First-principles data

Within DFT (r2SCAN), a (130)-oriented surface of MnNi2Pt3 (Cmmm, #65) is found to have an electron work function of 4.6 eV. Within DFT (r2SCAN), a (10-17)-oriented surface of Ti2TcFe (R-3m, #166) is found to have an electron work function of 3.6 eV. Within DFT (r2SCAN), a (111)-oriented surface of TaNiB (Cmcm, #63) (non-spin-polarized) is found to have an electron work function of 4.6 eV. A (331)-oriented surface of full-Heusler ScCo2Ge was studied in DFT (r2SCAN), where its electron work function equals 3.6 eV. A (111)-oriented surface of TiPdPt2 (P4/mmm, #123) was studied in DFT (r2SCAN), where its electron work function equals 5.2 eV. Within r2SCAN+rVV10, a (111)-oriented surface of LiPtIn2 (Fm-3m, #225) is found to have an electron work function of 3.5 eV. A (0001)-oriented surface of PtTe2 (P-3m1, #164) was studied in r2SCAN+D4, where its electron work function equals 4.4 eV. Measurements on PtTe2 (1T, P-3m1) find a work function of 4.65 eV (single crystal, (001) face, ultraviolet photoelectron spectroscopy). A (011)-oriented surface of HfV2N3 (Immm, #71) was studied in DFT (r2SCAN), where its electron work function equals 4.2 eV.